Computed values

CrNaSe$_{2}$ (space group No. 164) by DFT-PBEsol -> volume 20.3 Å³ per atom; vs lab value: CrNaSe2 (R-3m): volume = 20.34 Å³/atom (4 K, diffraction)
CoFeGaZr (space group No. 216) by DFT-PBEsol -> volume 13.2 Å³ per atom
ordered BaAl$_{0.5}$Ga$_{0.5}$SnH (space group No. 156) by MACE-MPA-0 (machine-learned potential) -> volume 24.4 Å³ per atom
Pd$_{5}$Pt$_{2}$ (space group No. 12), -2% biaxial strain in the (001) plane by SevenNet-l3i5 (machine-learned potential) -> volume 15.3 Å³ per atom
Cd4AsSe2I (space group C2) by MACE-MPA-0+D3(BJ) (machine-learned potential) -> volume 31.1 Å³ per atom
Ba$_{2}$HgNPt (space group No. 123) by DFT-HSE06 -> volume 26.6 Å³ per atom
As4Te3S3 (space group Cm), +1.2% biaxial strain in the (001) plane by rev-vdW-DF2 -> volume 25.4 Å³ per atom
Cd$_{3}$S$_{2}$Se$_{4}$Zn$_{3}$ (space group No. 156) by Stillinger-Weber (force field) -> volume 24.2 Å³ per atom